DFT results

perovskite BaZrS3 (Pnma), neutral Zr vacancy, 40-atom cell by GGA-PBEsol -> calculated max. energy gap near EF 0.742 eV, calculated gap between the highest occupied and lowest unoccupied levels 0.742 eV; vs experimental value: undoped BaZrS3 (orthorhombic perovskite, Pnma): band gap = 1.96 eV (single crystal, 80 K, photoluminescence)
rhombohedral calcium subnitride (Ca2N) (R-3m, no. 166), (11-20) face, d_slab = 7.2 Å by MACE-MPA-0 (machine-learned potential) -> γ_surf 0.76 J/m^2
lautite (CuAsS), (010) face, d_slab = 7.5 Å by GGA-PBEsol -> work function Φ 5.05 eV
trigonal ordered Cd0.5Hg0.5Te (P3m1, no. 156), (11-20) face, d_slab = 11.7 Å by PBE+rVV10L (remark: doubtful: it includes the strain energy of another functional's geometry) -> γ_surf 0.23 J/m^2
rhombohedral zirconium niobium carbide (Zr3NbC4) (R-3m, no. 166), Zr_Nb[0], 32 atoms/cell by GGA-PBEsol -> average DOS within approximately ±0.4 eV of the Fermi level 0.227 states/eV per atom
GaAl7P8 (Pm), Ge substituting for P (site 4 of 6), 1 in 16 by r²SCAN -> cell parameter a 6.402 angstrom, b-axis lattice constant 7.714 angstrom, c 6.715 angstrom, average nearest-neighbor distance at the 4-coordinate dopant site 2.439 angstrom, relative variation of the volume per atom 0.943 %
hexagonal aluminium diboride (AlB2) (P6/mmm, no. 191), (11-20) face, d_slab = 7.5 Å by rev-vdW-DF2 (remark: doubtful: it includes the strain energy of another functional's geometry) -> γ_surf 2.24 J/m^2
silver subfluoride (Ag2F) (P-3m1, no. 164), (11-20) face, d_slab = 4.4 Å by PET-MAD-S 1.6 (machine-learned potential) -> γ_surf 0.78 J/m^2
orthorhombic titanium tungsten germanide (Ti9WGe6) (Amm2, no. 38) by GGA-PBE -> cell parameter a 5.185 angstrom, b-axis lattice constant 12.92 angstrom, c 7.675 angstrom
monoclinic SnSSe (P2/m, no. 10), 2D sheet, 2 layers thick by PET-OMAD-S+D3(BJ) (machine-learned potential) -> cleavage energy 0.57 J/m^2
m-lithium zirconium oxide, (010) face, d_slab = 9.1 Å by r²SCAN -> ionisation energy 5.69 eV
tetragonal protactinium(IV) bromide (PaBr4) (I4_1/amd, no. 141), (101) face, d_slab = 5.9 Å by GGA-PBEsol -> γ_surf 0.02 J/m^2
monoclinic BiSbS3 (C2/m, no. 12) by PET-OMAD-S+D3(BJ) (machine-learned potential) -> mean atomic volume 23.2 Å³/atom
rock-salt ZrC (Fm-3m) by GGA-PBE -> average DOS within approximately ±0.4 eV of the Fermi level 0.160 states/eV per atom
trigonal hafnium titanium nitride (HfTi2N3) (P-3m1, no. 164), (10-10) face, d_slab = 5.3 Å by SevenNet-l3i5 (machine-learned potential) -> γ_surf 2.45 J/m^2
orthorhombic platinum nickel germanide (PtNiGe) (Pmmn, no. 59), (100) face, d_slab = 7.0 Å by r²SCAN -> work function Φ 4.85 eV
orthorhombic ordered W0.5Mo0.5Si2 (Cmmm, no. 65) by r²SCAN -> mean atomic volume 13.4 Å³/atom
4H-SiC (P63mc), (10-10) surface, 10.7 Å film, hydrogen-capped by GGA-PBE -> surface energy referenced to the bulk and molecular H2 -0.066 J/m^2
MoSi2-type Au2Al (I4/mmm, no. 139), (001) face, d_slab = 4.4 Å by GGA-PBEsol -> mean nearest-neighbour (NN) spacing 2.742 angstrom, slab thickness d between the centres of the outermost atoms 2.820 angstrom, shortest nearest-neighbor distance 2.742 angstrom
alpha-copper indium selenide, V_In[0], 32-site supercell, all Δμ = 0 relative to the elemental phases by MACE-MPA-0 (machine-learned potential) -> defect formation energy 2.03 eV
monoclinic In4TeSeS2 (Cm, no. 8), 2D sheet, 3 layers thick by r²SCAN+D3(BJ) -> calculated E_gap 1.26 eV
ZrVNi4 (C2/m), (100) surface, 11.7 Å film by GGA-PBEsol -> γ_surf 2.38 J/m^2
Mo2RuIrO8 (P2/m) by MS2 (remark: doubtful: it includes the strain energy of another functional's geometry) -> ΔH_mix relative to Ru3IrO8 (P2/m) and Mo3IrO8 (P2/m) 2.366 meV/atom
monoclinic GaIn5Se5S (Cm, no. 8), 2D sheet, 1-layer-thick film by PBE+D3(BJ) -> directional harmonic mean hole mass ⟨1/mh*⟩⁻¹ 3.334 m_e